When Ga3BP3Sb [Amm2] is calculated with DFT-HSE06, the calculated band gap is 1.6 eV.
We ran DFT-HSE06 on Ba3B2Ti3O12 [P-62m] and found that its calculated smallest direct gap is 4.162 eV.
We ran PET-MAD-S 1.6+D3(BJ) (machine-learned potential) on LaHAt2 [P6_3/mmc] and found that its shear modulus (Hill average) is 14.90 GPa, its Young's modulus (Hill average) is 37.44 GPa, its elastic constant C11 is 69.04 GPa, its elastic constant C12 is 24.96 GPa, its elastic constant C13 is 8.75 GPa and its elastic constant C33 is 31.44 GPa.
When cinnabar (HgS) [P3221] (+3% biaxial strain in the (0001) plane, other dimensions held) is calculated with rev-vdW-DF2 (remark: without LO-TO splitting), the highest zone-center phonon frequency is 327 cm⁻¹. Experimentally, unstrained HgS (P3121) has a highest zone-centre phonon of 342 cm⁻¹ (Raman and infrared spectroscopy).
We ran DFT-HSE06 on BeZnTe2 [R3m] ((0001) plane strained biaxially by -1.2%) and found that its calculated band gap is 2.5 eV.
When TiNb5 [Cmmm] is calculated with HSE03, the calculated band gap is 0.0 eV.
We ran DFT (LDA) on NbWSbP [Imm2] and found that its volume is 17 Å³ per atom.
We ran DFT-HSE06 on MgAgAsO4 [Cmcm] and found that its calculated band gap is 2.9 eV.
We ran DFT-PBEsol on RbKCaSnO4 [P2/m] and found that its formation energy is -2.0 eV per atom.
We ran DFT-HSE06 on PdIn [P6/mmm] and found that its calculated band gap is 0.0 eV. When PdIn (B2, Pm-3m) is measured, the band gap is 0 eV (a metal, no gap).
When PtZrSe3Te [P3m1] (keeping the HfZrSe3Te lattice) is calculated with r2SCAN+rVV10, the mean distance to the nearest neighbour is 2.646 Å and the mean distance from the Pt site to its 6 nearest neighbours is 2.539 Å.
We ran r2SCAN+D3(BJ) on HfTaSnSe6 [P3m1] and found that its density of states within about 0.2 eV of the Fermi level is 0.276 states/eV per atom.
We ran DFT (LDA) on Bi2Te3-type In2Te3 (remark: without LO-TO splitting) and found that its highest zone-center phonon frequency is 146 cm⁻¹.
When LaHS2 [P2_1/m] (uniaxial strain ∥ [100]: -2%) is calculated with DFT-PBEsol, the volume is 21 Å³ per atom.
We ran DFT-PBEsol on CaTl2I4 [C2/m] (uniaxial strain ∥ [010]: -3.6%) and found that its volume is 41 Å³ per atom.
When Na5PS [P4/mmm] is calculated with evGW@r2SCAN, the calculated smallest direct gap is 2.346 eV.